HSE06@PBE predicts that Al3AsP2 (P3m1) has a computed Eg^dir of 3.245 eV.
DFT-PBE gives K4O6SbTa (P3) a computed Eg^dir of 3.127 eV.
DFT-HSE06 predicts that a 2D form of antimony(III) telluride has a computed Eg^dir of 1.195 eV.
PW91 predicts that HfPbO4 (P-4m2) (on the lattice of HfZrO4) has a computed Eg^dir of 0.778 eV.
When MgZnO2 (alloy, P63mc) is measured, the band gap is 4.5 eV (film). GW (G0W0@PBEsol) predicts that MgZnO2 (Cmmm) (started as Cmmm (form 1)) has a computed Eg^dir of 3.731 eV.
DFT-PBE predicts that ordered Ga0.75Al0.25P0.5As0.5 (Pm) (biaxially strained by -1.6% in the (001) plane) has a computed Eg^dir of 1.148 eV.
DFT-r2SCAN gives melilite-type Ba2CoO7Si2 (AFM, alternating (100) planes) a computed Eg^dir of 2.134 eV.
DFT-PBEsol predicts that a 2D form of lead monoxide (both in-plane lattice constants changed by +1%) has a computed Eg^dir of 2.491 eV.
Experiment gives In0.5Al0.5N (alloy, wurtzite, P63mc) an optical gap of 2.56 eV (film, sputtered on sapphire, degenerate n-type 10^20-10^21 cm-3, Burstein-Moss shifted). GW (G0W0@PBE) predicts that ordered In0.5Al0.5N (P3m1) has a computed Eg^dir of 1.240 eV.
GW (G0W0@PBE) gives marcasite iron(II) disulfide (Pnnm) (biaxially strained by +2% in the (001) plane) a computed Eg^dir of 1.021 eV.
PBE0@PBE gives HfO3Zn (R3c) a computed Eg^dir of 6.217 eV.
Experimentally, CsCl (Pm-3m) has a band gap of 8.3 eV. GW (G0W0@PBE) gives β-cesium chloride a computed Eg^dir of 7.606 eV.
DFT-HSE06 gives AlGaN3Sc (P3m1) a computed Eg^dir of 3.731 eV.
HSE06@PBE predicts that antifluorite disodium oxide (biaxially strained by +1.6% in the (110) plane) has a computed Eg^dir of 3.384 eV.
HSE06@PBE gives ordered Mg0.25Cd0.75Se (Amm2) (-1.5% strain applied along the [100] axis) a computed Eg^dir of 1.644 eV.
HSE06@PBE gives a 2D form of indium monosulfide (uniaxial ΔL/L0 = +0.75% along the in-plane direction orthogonal to a shortest lattice vector) a computed Eg^dir of 2.441 eV.